We ran EAM (force field) on a NiFe(10-11) slab (space group R-3m, rhombohedral) (slab thickness = 6.4 Å) and found that its surface energy is 1.74 J/m2. When an ordered Ge₀.₅Si₀.₅O₂(110) slab (space group C222₁, orthorhombic) (slab thickness = 15.0 Å) is calculated with DFT (LDA), the electron affinity is 4.34 eV. We ran DFT (PBEsol) on ScBi₃O₄S₂ (space group Amm2, orthorhombic) and found that its mean electron mass is 0.73 m_e. When a PtNiSi₂(110) slab (space group P4mm, tetragonal) (slab thickness = 4.6 Å) is calculated with MACE-MPA-0 (machine-learned potential), the surface energy is 0.79 J/m2. We ran PET-OMat-S (machine-learned potential) on Ti₃NbN₄ (space group R-3m, rhombohedral) and found that its energy of formation is -1.57 eV/atom. We ran MACE-MPA-0 (machine-learned potential) on delafossite PrCuO₂ and found that its volume is 17.9 Å³/atom. In the lab, it shows a volume of 17.34 Å³/atom (diffraction). When an InGa₂Al₂Sb₅(11-20) slab (space group R3m, rhombohedral) (slab thickness = 6.7 Å) is calculated with MACE-MPA-0 (machine-learned potential), the surface energy is 0.43 J/m2. We ran r2SCAN+D3(BJ) on a sheet of PbSnI₆ (space group R3, rhombohedral) (1-layer-thick film) and found that its electron affinity is 5.33 eV. When an InGa₄As₃Sb₂(010) slab (space group Cm, monoclinic) (slab thickness = 4.2 Å) is calculated with DFT (LDA) (remark: doubtful: it includes the strain energy of another functional's geometry), the surface energy is 0.56 J/m2. We ran DFT (LDA) on a neutral Zn-on-Cd antisite in MgCdZnO₃ (space group P2₁, monoclinic) (24 atoms per supercell, pure elements as reference) (remark: doubtful: it includes the strain energy of another functional's geometry) and found that its defect formation energy is -0.80 eV. When CuPt-type GaAs₀.₅Sb₀.₅ is calculated with DFT (PBEsol), the volume is 25.8 Å³/atom. When the (111) surface of Cu2O (space group Pn-3m) (9.8 Å film) is calculated with HSE03, the ionization energy is 5.54 eV. Experiment gives the (111) surface of Cu2O (Pn-3m) an ionisation energy of 5.62 eV (cuprite, simple cubic, (111) face, 300 K, photoemission with 6 eV laser light). When zinc-blende GaAs (space group F-43m, cubic) is calculated with hybrid DFT (HSE06), the theoretical smallest direct gap is 1.290 eV. Experimentally, GaAs (F-43m) has a band gap of 1.5 eV (zincblende). When a ScGe(001) slab (space group Cmcm, orthorhombic) (slab thickness = 9.3 Å) is calculated with PET-OMat-S (machine-learned potential), the surface energy is 1.16 J/m2. When a TlBiSeTe(11-20) slab (space group R3m, rhombohedral) (slab thickness = 4.4 Å) is calculated with DFT (PBEsol), the mean distance to the nearest neighbour is 2.824 Å, the distance between the film's outermost nuclei is 2.347 Å and the shortest distance between two atoms is 2.667 Å. We ran PBE+D3(BJ) on a sheet of Sn₃GeS₄Se₄ (space group P3m1, trigonal) (2-layer) and found that its cleavage energy is 0.36 J/m2. When an ordered SnS₀.₅Te₀.₅(11-20) slab (space group R-3m, rhombohedral) (slab thickness = 4.3 Å) is calculated with optB88-vdW, the electron affinity is 3.70 eV. We ran rSCAN on a (001) film of Al (roughly 10 Å in thickness, outermost Al sites occupied by In) (remark: doubtful) and found that its work function is 3.96 eV. We ran DFT (PBE) on F substituting for O (next to 2 Ir and 1 Ru) in TiRuIr2O8 (space group Pmmm) (1 in 16) and found that its lattice constant a is 3.129 Å, its lattice constant b is 6.553 Å, its lattice constant c is 6.430 Å, its mean distance from the doped site to its 3 nearest neighbours is 2.112 Å and its change in volume per atom is 1.704 %. When LiPd₂Sn (space group Fm-3m, cubic) is calculated with PET-OMat-S (machine-learned potential), the volume is 16.0 Å³/atom. In the lab, it shows a volume of 15.36 Å³/atom (diffraction). When β-tin Si (space group I4₁/amd, tetragonal) is calculated with SCC-DFTB (tight binding), the theoretical band gap is 0.00 eV. When Si (adamantine, Fd-3m) is measured, the band gap is 1.12 eV (300 K). We ran vdW-DF on a sheet of YNbSe4 (space group P2/m) (3 layers) and found that its density of states within about 0.2 eV of the Fermi level is 0.179 states/eV per atom. We ran DFT (r2SCAN) on the (110) surface of AlSb (space group F-43m) (13.1 Å film) and found that its surface energy is 0.65 J/m2. We ran r2SCAN+SOC on a SnSi₄C₃Ge₂(11-20) slab (space group R3m, rhombohedral) (slab thickness = 7.0 Å) and found that its work function is 4.67 eV. When substitutional Ga on the Si site in PbSiGe₂ (space group P-4m2, tetragonal) (12.5% Ga-doped) is calculated with DFT (PBEsol), the lattice constant a is 4.157 Å, the lattice constant c is 6.017 Å, the mean distance from the doped site to its 4 nearest neighbours is 2.495 Å and the change in volume per atom is 0.442 %. We ran DFT (PBEsol) on substitutional Ga on the Co site in CoAl (space group R-3m, rhombohedral) (site fraction 1/16) and found that its substitution energy is 0.36 eV. When W substituting for Nb (next to 3 C and 3 N) in Nb3CN2 (space group P-6m2) (1 in 12) is calculated with DFT (PBEsol), the density of states within about 0.4 eV of the Fermi level is 0.340 states/eV per atom. When substitutional Ni on the Li site in tetragonal LiInO₂ (biaxial ε_∥ = +1.2% on (001), 25% Ni) is calculated with DFT (PBEsol), the lattice constant a is 4.391 Å, the lattice constant c is 9.368 Å, the mean distance from the doped site to its 6 nearest neighbours is 2.284 Å and the change in volume per atom is 3.460 %. We ran RPBE+D3 on a EuGe2-type SrGe₂(11-20) slab (slab thickness = 10.3 Å) (remark: doubtful: it includes the strain energy of another functional's geometry) and found that its surface energy is 0.69 J/m2. We ran PBE+D3(BJ) on InGaSSe (space group R3m, rhombohedral) and found that its theoretical smallest direct gap is 0.589 eV. When substitutional In on the Si site (site 1 of 9) in ordered Ge₀.₁Si₀.₉ (space group Cm, monoclinic) (site fraction 1/27) is calculated with revPBE (remark: doubtful: the k-points may have missed a band edge, or a crossing of bands), the theoretical widest gap near the Fermi level is 0.539 eV. When substitutional vanadium on the Zr site in ordered Zr₀.₅Ti₀.₅O₂ (space group P2/c, monoclinic) (site fraction 1/6) is calculated with RPBE+U, the net spin moment of the cell is 1 μB and the largest spin moment on one atom is 1.023 μB.